Simulation summary

* ordered Sn0.25Ge0.75Se (No. 6), -1.5% uniaxial strain along [010]: rev-vdW-DF2 atomic volume 24.5 Å3/atom
* Mg3O7Zn4 (No. 160), +1% biaxial strain in the (11-20) plane: rigid-ion Morse (force field) atomic volume 12.0 Å3/atom
* ordered W0.5Mo0.5S2 (No. 187): DFT (LDA) atomic volume 17.1 Å3/atom
* CsCl-type HgLu (No. 221): PBE+D3 atomic volume 23.7 Å3/atom [experiment: volume 23.46 Å³/atom (diffraction)]
* ordered Sn0.5Si0.5O2 (No. 65), +0.5% biaxial strain in the (010) plane: DFT-PBEsol atomic volume 10.0 Å3/atom
* ordered Sr0.5Ca0.5RuO3 (No. 121), +1% biaxial strain in the (001) plane: DFT-PBE atomic volume 12.2 Å3/atom
* Al6O12SrZr (No. 5), -3% biaxial strain in the (100) plane: DFT-PBE atomic volume 12.0 Å3/atom
* Hf2MoSi4Ti (No. 6), -2% biaxial strain in the (001) plane: DFT-r2SCAN atomic volume 15.4 Å3/atom
* SSe3SnZr (No. 156), -1% biaxial strain in the (0001) plane: PBE+D3(BJ) atomic volume 24.1 Å3/atom
* cubic GaN: PET-MAD-S 1.6 (machine-learned potential) atomic volume 11.4 Å3/atom [experiment: GaN (P63mc): volume 11.52 Å³/atom (diffraction)]
* CsCl-type CsI: DFT-r2SCAN atomic volume 49.0 Å3/atom [experiment: volume 47.62 Å³/atom (diffraction)]
* Li2Na (No. 227), at 2.5 GPa: WC atomic volume 22.4 Å3/atom